DFT results

Calculations on F4NaSc (R-3m) (+1.6% strain applied along the [0001] axis) with GLLB-SC (remark: doubtful) yield a hole conductivity effective mass (directional harmonic mean) of 2.872 m₀.
Calculations on Pb3S4Sn (Cmmm) (under 6 GPa) with HSE06 (remark: doubtful: the step to a band edge, which was taken from another method's bands, may not hold here) yield a calculated band gap of 0.00 eV.
Experimentally, unstrained Zn3P2 (P42/nmc) has a volume of 18.59 Å³/atom (diffraction). Calculations on alpha-Zn3P2 (P42/nmc) (+1.5% biaxial strain in the (100) plane) with PET-OMat-S (machine-learned potential) yield a V/N of 19.2 Å³/atom.
In the lab, unstrained Ti (P63/mmc) shows a volume of 17.66 Å³/atom (diffraction). Calculations on alpha-Ti (P63/mmc) (+3% uniaxial strain along [11-20]) with PET-OMat-S (machine-learned potential) yield a V/N of 17.5 Å³/atom.